## Cu5AuSn2 [Amm2]
DFT (PBEsol) results
lattice parameter a: 4.281 Å
cell parameter along the b axis: 5.692 Å
cell length c: 9.687 Å
density ρ: 10.58 g/cc
mean nearest-neighbour distance: 2.632 Å

## tetragonal Al₃HgLa [I4mm, tetragonal]
AM05 results
lowest optical-branch frequency at the BZ center (negative for an imaginary mode): 56.84 cm⁻¹

## Fe3N4 [Fd-3m]
DFT (PBE) results
mean density of states in a window of roughly ±0.4 eV centred on E_F: 0.668 states/eV per atom
DOS spin polarization near E_F: -25.57 %
largest on-site spin moment: 1.453 μB

## hexagonal NbSeTe [P-6m2, hexagonal], ordered P-6m2 structure with 30% unlike-atom pairs
PBE+D3(BJ) results
relative energy vs. the P-6m2 ordering with 35% heteroatomic pairs: 1.002 meV/atom

## rock-salt TaC [Fm-3m]
DFT (PBEsol) results
mean density of states in a window of roughly ±0.2 eV centred on E_F: 0.310 states/eV per atom
average Fermi velocity: 9.762 10⁵ m/s
VRH shear modulus G: 227.1 GPa
Hill-averaged Young's modulus: 558.8 GPa
elastic stiffness coefficient c11: 771.2 GPa
elastic stiffness coefficient c12: 132.5 GPa
experiment: shear modulus = 220 GPa (B1, 300 K), Young's modulus = 487 GPa (nanoindentation), C11 = 595 GPa (B1, single crystal, ultrasonics), C12 = 150 GPa (B1, single crystal, neutron data)

## trigonal Te [P3₁21, trigonal], (0001)-plane biaxial strain: +3%, cell clamped out of plane
PBEsol+D3 results
elastic strain energy: 13.43 meV/atom
average in-plane normal stress (+ tensile, − compressive): 2.110 GPa

## monoclinic NbW₂CN₂ [Pm, monoclinic]
r2SCAN meta-GGA results
lattice parameter a: 5.112 Å
cell parameter along the b axis: 2.873 Å
cell length c: 5.238 Å
density ρ: 12.37 g/cc
mean nearest-neighbour distance: 2.047 Å

## tetragonal WNbO₅ [I4mm, tetragonal]
PET-OMat-S (machine-learned potential) results
mean atomic volume: 19.3 Å^3/atom